DFT results

rhombohedral N₅Sc₈(0001) surface [No. 166]
functional: r2SCAN meta-GGA
E_surf: 1.9 J/m^2

cubic AcAlO₃ [No. 221]
functional: r2SCAN, at 300 K with vibrations
phonon-corrected volume V at 300 K from the r2SCAN meta-GGA: 11.67 Å³ per atom

hexagonal AgO₂Sc [No. 194]
functional: PBEsol, with HSE06's band energies
acoustic-phonon contribution to the hole resistivity, to the nearest 5%: 10 %
τm (holes): 10 fs
μh along c (tetragonal, trigonal or hexagonal): 4 cm²/Vs
full-matrix-element hole mobility along the axis where it is largest: 10 cm²/Vs
p-type Seebeck coefficient magnitude predicted by that model for 10¹⁸ carriers/cm³: 670 uV/K
valence-band DOS mass m*_DOS based on HSE06 band energies: 7.19 m_e

hexagonal PRbSn [No. 186]
functional: r2SCAN+rVV10
shear modulus G: 21 GPa
tensile modulus: 51 GPa

orthorhombic Br₃FeTl(011) surface [No. 62]
functional: r2SCAN+rVV10
E_surf: 0.3 J/m^2

melilite-type Ba₂Ge₂O₇Zn
functional: r2SCAN meta-GGA
r2SCAN-BTE phonon thermal conductivity at 300 K, maximised over all directions: 2.46 W/mK

tetrarooseveltite (AsBiO₄)
functional: HSE06 hybrid DFT
theoretical smallest valence-to-conduction band separation at the same k-point: 4.55 eV
theoretical fundamental gap including spin–orbit effects: 3.84 eV

rhombohedral NOZr₃ [No. 148]
functional: r2SCAN meta-GGA
plasma energy ħω_p (r2SCAN): 2.98 eV
ρ(300 K) for 8 nm × 8 nm wire from r2SCAN: 65.6 uOhm cm
resistivity due to phonon scattering at 77 K, calculated with Ziman's formula: 8.23 uOhm cm
τ_Drude (300 K, r2SCAN): 7.0 fs
temperature coefficient of the phonon-limited resistivity at 300 K in r2SCAN: 0.407 % per K
ratio of the largest to the smallest principal resistivity calculated with r2SCAN: 1.89

Bi2(SO4)3 [C2/c]
functional: HSE06 hybrid DFT
ε(0): 15

AgAlSiTe4 [I-4]
functional: r2SCAN meta-GGA
total magnetic moment per atom: 0.0 μB/atom

tetragonal BeLi₂S₄Si [No. 82]
functional: Boltzmann equation in the hybrid HSE06
relative weight of the Wigner coherence term in κ_lat at 300 K (BTE with the HSE06 hybrid functional): 0.80 %
max-to-min anisotropy ratio of the phonon thermal conductivity at 300 K from HSE06 BTE calculations: 1.08
lattice thermal conductivity along the least conductive direction at 300 K (BTE, HSE06): 15.53 W/mK
mean frequency-normalised phonon linewidth at 300 K from HSE06 Boltzmann transport: 0.93 %
average lattice thermal conductivity at 300 K (HSE06): 16.0 W/mK

hexagonal Rb₂S₂ [No. 189]
functional: r2SCAN+rVV10
shear modulus G: 8 GPa
tensile modulus: 22 GPa

monoclinic Cu₂In₂STe₃ [No. 5]
functional: r2SCAN meta-GGA
r2SCAN electron-phonon coupling constant λ at a doping of 0.05 holes per atom: 0.139
logarithmic average phonon frequency ω_log at 0.05 holes per atom in r2SCAN: 9.1 meV
Tc (anisotropic, r2SCAN, 0.05 holes/atom): 0.0 K
SC transition temperature (r2SCAN, hole-doped, 0.05 h⁺/atom): 0.0 K

Pt2Cu [P-3m1]
functional: r2SCAN meta-GGA
density ρ: 17.69 g/cm^3
energy above the convex hull of competing phases: 33 meV atom⁻¹
cohesion energy: 5.21 eV atom⁻¹
density of states at the Fermi level: 0.98 per eV per atom

orthorhombic Bi₂Sc₅ [No. 62]
functional: GGA-PBEsol
remark: the magnetic order is undecided
max. atomic moment: 0.17 Bohr magnetons
magnetization: 0.00 T
modulus of the electron spin polarization P(EF): 0.00 %
energy by which FM order is favored over the best competing order: 0.0 meV per magnetic atom

PdSeS [P212121]
functional: HSE06 hybrid DFT
theoretical smallest valence-to-conduction band separation at the same k-point: 1.54 eV
measured: PdSeS (alloy, Pbca): band gap = 0.65 eV

rhombohedral BiSb₃Te₆ [No. 160]
functional: optB86b-vdW
total magnetic moment per atom: 0.0 μB/atom

monoclinic AsBeGeP [No. 9]
functional: the Bethe-Salpeter equation for an X-ray absorption spectrum (on r2SCAN's bands)
BSE absorption cross-section at the first P K-edge peak: 0.30 Mb

tetragonal Cu₂Ge₂La [No. 139]
functional: r2SCAN meta-GGA
volume per atom: 18 Å³ per atom

orthorhombic Cd₃Mg₂Se₅ [No. 36]
functional: r2SCAN+rVV10
theoretical bandgap: 1.9 eV

ZrGeTe4 [Cmc21]
functional: Boltzmann equation in r2SCAN+rVV10
proportion of κL due to wave-like phonon tunnelling at 300 K (Boltzmann equation, r2SCAN): 1.00 %
lattice thermal conductivity anisotropy ratio κ_max/κ_min at 300 K (BTE, r2SCAN): 7.23
minimum over directions of the lattice thermal conductivity (LTC) at 300 K using r²SCAN with a dispersion correction: 1.03 W/mK
average frequency-normalised phonon broadening at 300 K from r2SCAN including dispersion interactions: 1.4 %
κl,avg (300 K, phonon BTE, r2SCAN): 3.72 W/mK

double perovskite Ba₂LuO₆Sb
functional: r2SCAN meta-GGA
total magnetic moment per atom: 0.0 μB/atom

tetragonal Ni₄P₂Ta [No. 136]
functional: r2SCAN+rVV10
theoretical bandgap: 0.0 eV

orthorhombic Ga₅Pt₃Y₂ [No. 36]
functional: r2SCAN meta-GGA
superconducting gap variation over the Fermi surface (r2SCAN): 48 %
ξ_clean (r²SCAN): 337 nm
r2SCAN London penetration depth λL in the clean limit: 65 nm
product λ⟨ω²⟩ of EPC constant and mean square phonon frequency: 104 meV²
Allen-Dynes logarithmic average frequency ωln calculated with the r2SCAN functional: 10.5 meV

orthorhombic AsGeSe [No. 52]
functional: HSE06+D3
total magnetic moment per atom: 0.0 μB/atom

monoclinic HN₂Ti₈ [No. 12]
functional: r2SCAN meta-GGA
total magnetic moment per atom: 0.0 μB/atom

trigonal MgSb₄Se₇ [No. 164]
functional: HSE06 hybrid DFT
theoretical bandgap: 0.5 eV

tetragonal Ni₂O₈PbV₂ [No. 110]
functional: r2SCAN+U, with HSE06's ε∞
maximum phonon frequency ω_max at Γ (with NAC): 907 cm-1

Ba3Sc2WO9 [P-3m1]
functional: r2SCANh, of the electrons alone, at long wavelengths
birefringence: 0.014
refractive index (RI): 2.084

rhombohedral Dy₂GeI₂ [No. 166]
functional: HSE06 hybrid DFT
remark: without spin-orbit coupling
hole density-of-states effective mass (HSE06): 1.44 m_e
hole Fermi surface complexity factor (HSE06): 2.8
smallest eigenvalue of the HSE06 hole effective mass tensor: 0.51 m_e
largest principal hole effective mass (HSE06): 3.88 m_e
min[E_VB1(k) − E_VB2(k)] for the top two valence bands near the VBM (HSE06): 0.00 eV
assured hole Fermi surface complexity factor (HSE06): 2.8

chalcopyrite As₂BeSi [No. 122]
functional: strained cells' levels (r2SCAN, without spin-orbit coupling)
hole deformation potential Ξh: 2.3 eV

mullite-type Al₄Bi₂O₉
functional: r2SCAN meta-GGA
shear modulus G: 79 GPa
tensile modulus: 194 GPa